Simulation summary

r²SCAN+DMFT at 600 K with a fixed double counting predicts that orthorhombic Co2P (remark: with mostly assumed scattering) has a paramagnetic-state electron thermal conductivity at 600 K from dynamical mean-field theory of 13.7 W/m-K. DFT-HSE06 gives zinc-blende MnSe (space group F-43m) a theoretical bandgap energy of 3.22 eV. As measured, MnSe (F-43m) has a band gap of 3.4 eV (film). DFT-r2SCAN gives BeMgBN (space group P63/mmc) a 300 K resistivity of 8-nm-wide square nanowires from r2SCAN, corrected for spin-orbit interaction where applicable of 60.0 uOhm cm, a Drude relaxation time at room temperature (r2SCAN, with any spin-orbit correction) of 15.9 fs, a r2SCAN Ziman electron-phonon resistivity at 77 K, SOC-corrected where applicable of 0.71 uOhm cm, a r²SCAN intraband plasma frequency with spin-orbit coupling correction, if any of 2.54 eV, a phonon-limited TCR at room temperature of 0.657 % per K and a r2SCAN electrical resistivity anisotropy ratio (max/min, including any SOC correction) of 6.87. r²SCAN+rVV10 predicts that a (11-20) slab of PbGeTe2 (space group R3m) has a surface energy σ of 0.42 J/m².